First-principles data

Co2Ag2CuRu in C2/m | PBEsol | electronic DOS in a window of about ±0.4 eV centered on the Fermi energy 0.944 states/eV per atom | spin polarization near the Fermi level -39.67 % | largest single-site spin moment (m_max) 1.852 Bohr magnetons
KInSe2 in R-3m, at the lattice parameters of AgInSe2 | HSE06 | elastic modulus C33 107.3 GPa | elastic modulus C44 51.35 GPa | Poisson's ratio (Voigt–Reuss–Hill average) 0.339 | polycrystalline longitudinal sound velocity 4.830 km/s | polycrystalline transverse sound velocity 2.385 km/s | Debye characteristic temperature from elastic data 281.6 K
rocksaline MgWN2, +2% (0001) biaxial strain | r²SCAN | theoretical lowest direct band-gap energy E_dir 1.758 eV
ordered Sn0.6Si0.4 in R-3m, under 2 GPa | HSE06 (remark: doubtful) | theoretical VBM–CBM gap 0.24 eV
ScGa3Al3Sb7 in R3m | vdW-DF2 (remark: doubtful: the gap is so narrow that the bands may be inverted) | directional harmonic mean hole mass ⟨1/m_h*⟩⁻¹ 0.130 m_e
MgMnSi in P4/nmm, uniaxially strained by +1.2% along [001] | rVV10 | theoretical VBM–CBM gap 0.00 eV
GaAl2Sb3 in P3m1, P3m1-ordered, unlike-pair fraction 33% | r2SCAN+D4 | theoretical lowest direct band-gap energy E_dir 0.706 eV
Mn2Au5Si in Pbam | LDA | electronic DOS in a window of about ±0.4 eV centered on the Fermi energy 0.557 states/eV per atom | spin polarization near the Fermi level -43.69 % | largest single-site spin moment (m_max) 4.079 Bohr magnetons
TiWCoCu in Pm | PBEsol | volume 13.2 Å³ per atom
Cu8Ge in I4/mmm, +1% (001) biaxial strain | MS1 | electronic DOS in a window of about ±0.2 eV centered on the Fermi energy 0.301 states/eV per atom
Mo3Co2Cu3 in R32 | MS1 (remark: doubtful: a missing or small moment may come from starting with too little spin, or none) | E_f 0.40 eV atom⁻¹
MnCoZrSi2 in I-4m2 | PBEsol | total magnetic moment per atom 0.34 μB per atom
Cd3HgS2Se2 in R-3m | PBEsol | E_f -0.39 eV atom⁻¹
BiSe2 in C2/m, -1.2% uniaxial strain along [010] | rev-vdW-DF2 | volume 27.6 Å³ per atom
C6H10INO2 in P-1, under 4 GPa | HSE06+D3(BJ) | theoretical lowest direct band-gap energy E_dir 5.018 eV | directional harmonic mean hole mass ⟨1/m_h*⟩⁻¹ 2.302 m_e
MgCd2Sn2Te5 in R-3m | HSE06 | E_f -0.45 eV atom⁻¹
ZrGeO4 in P4/nbm, +2% (001) biaxial strain | rigid-ion Morse (force field) | volume 10.7 Å³ per atom [observed: unstrained ZrGeO4 (I41/a): volume = 10.41 Å³/atom (diffraction)]
Hf4N2AsS in P-6m2, on the lattice of Hf4C2AsS | r²SCAN | average nearest-neighbour interatomic distance 2.395 Å | mean distance between the nitrogen site and the 6 closest atoms 2.292 Å
Pb2ZnSe2Te in I-4m2 | AM05 (remark: doubtful: the gap is so narrow that the bands may be inverted) | directional harmonic mean hole mass ⟨1/m_h*⟩⁻¹ 0.423 m_e
AuHg2AlSe4 in I-42m | r²SCAN | density 7.277 g/cm3 | average nearest-neighbour interatomic distance 2.504 Å | unit cell dimension a 6.017 Å | unit-cell parameter c 11.86 Å | mean distance between the gold site and the 4 closest atoms 2.621 Å
Au2Al3Zn in Pn-3m | rSCAN | theoretical VBM–CBM gap 0.00 eV
MAX-phase Mo2GaC | LDA | electronic DOS in a window of about ±0.2 eV centered on the Fermi energy 0.578 states/eV per atom
Na4CdAs2 in R-3m | GW (G0W0@r2SCAN) | theoretical lowest direct band-gap energy E_dir 1.588 eV
NaGeBiTe3 in P3m1, uniaxially strained by -1% along [0001] | HSE06 | volume 30.7 Å³ per atom
RhMn3Ag2 in Pm | HISS | theoretical VBM–CBM gap 0.00 eV
Mg3TiRh4 in P4/mmm, uniaxially strained by +1.2% along [001] | PBEsol | volume 14.5 Å³ per atom
Nb6CoRh in Pm-3 | HSE06 | theoretical VBM–CBM gap 0.00 eV
Ge4P5N3 in R3 | HSE06 | theoretical VBM–CBM gap 0.00 eV
cotunnite HfO2 in Pnma, +2% uniaxial strain along [010] | PBEsol | volume 9.8 Å³ per atom [observed: unstrained HfO2 (P21/c): volume = 11.53 Å³/atom (diffraction)]
Pb2H6Zn in P2_1/c | r2SCAN+rVV10 | mean distance between the lead site and the 3 closest atoms 2.042 Å
Ce2Li2O2TeS in Imma | r²SCAN | volume 19.1 Å³ per atom
ordered ZrI2.5Cl0.5 in Amm2 | r2SCAN+D3(BJ) | E_f -1.51 eV atom⁻¹